Q: What does rev-vdW-DF2 give for PbSnAs2 [R3m]?
A: The E_form is 0.08 eV atom⁻¹.

Q: What does MACE-MPA-0 (machine-learned potential) give for BeZnSeTe [P3m1, No. 156] (+3% isotropic strain within the (0001) plane)?
A: The volume per atom is 24.4 Å^3/atom.

Q: What does PET-MAD-S 1.6 (machine-learned potential) give for SrLa4HgSe8 [I-4]?
A: The E_form is -2.01 eV atom⁻¹.

Task: estimate the r2SCAN result for Ga2AlN3 [I-4m2, No. 119].
Answer: volume per atom 11.1 Å^3/atom

Q: What does PBEsol give for a free-standing 2D crystal of CaMg2I6?
A: The E_vac − E_CBM is 2.85 eV.

Task: estimate the PBEsol result for KVSe2 [R3m, No. 160].
Answer: volume per atom 22.9 Å^3/atom

Q: What does PBEsol give for Cu5NiSn2 [Pm]?
A: The a is 4.678 angstrom, the length of lattice vector b is 4.285 angstrom, the c-axis length is 5.403 angstrom, the mass density is 9.410 g/cm3, the average nearest-neighbor distance ⟨dNN⟩ is 2.578 angstrom and the β angle of the conventional unit cell is 90.03 deg.

Q: What does PBE give for TiMo2SnS8 [C2/m]?
A: The density of electronic states g(E) within roughly 0.4 eV on either side of the Fermi level is 0.463 states/eV per atom.

Q: What does PBE+U give for Na4PdCrO5 [Cmcm, No. 63]?
A: The a is 9.566 angstrom, the length of lattice vector b is 5.829 angstrom and the c-axis length is 10.47 angstrom.

Q: What does optB88-vdW give for FeAsS [P21/c, No. 14]?
A: The electron effective mass m* is 2.83 m_e.

Task: estimate the PBEsol result for FePd [P63/mmc, No. 194] (ε_biax = +2% in the (0001) plane, all other strains zero) (remark: doubtful).
Answer: energy relative to the unstrained structure 13.66 meV per atom

Q: What does BLYP give for a free-standing 2D crystal of TaPbPCl?
A: The density of electronic states g(E) within roughly 0.2 eV on either side of the Fermi level is 0.326 states/eV per atom.

Task: estimate the SevenNet-l3i5 (machine-learned potential) result for PbMg3Se2Te2 [Pm, No. 6].
Answer: bulk modulus B 30 GPa

Task: estimate the r2SCAN result for PbZrTa2Se8 [Cm, No. 8] (remark: doubtful: the gap is so narrow that the bands may be inverted).
Answer: harmonic mean of the directional hole effective masses 1.006 m_e

Measurements on unstrained Al2O3 (corundum, R-3c) find a highest zone-centre phonon of 751 cm⁻¹ (ceramic, Raman backscattering).
Task: estimate the PBE result for Al2O3 [R3m] (+2.4% uniaxial strain along [0001], other dimensions held) (remark: without LO-TO splitting).
Answer: maximum zone-center phonon frequency (no LO-TO splitting) 823 1/cm

Q: What does RPBE give for MoSbI [P-6m2, No. 187] (constrained to the MoAsI lattice)?
A: The calculated band-gap energy is 0.00 eV.